DFT results

r2SCAN run on Y-Mn-Sn compound YMn6Sn6 (space group P6/mmm) finished: formation energy = -0.19 eV/atom
HSE06 run on ThOTe (space group P4/nmm) finished: calculated least direct gap = 1.42 eV, calculated band gap with spin-orbit coupling = 1.06 eV; vs experiment: optical gap = 1.45 eV (at an unstated temperature, by optical absorption, on a single crystal)
r2SCAN run on Zr3N (zirconium nitride) (space group R-3c) finished: bulk modulus = 140 GPa
r2SCAN+U run on CoSeO4·5H2O (space group P-1) finished: formation energy = -1.08 eV/atom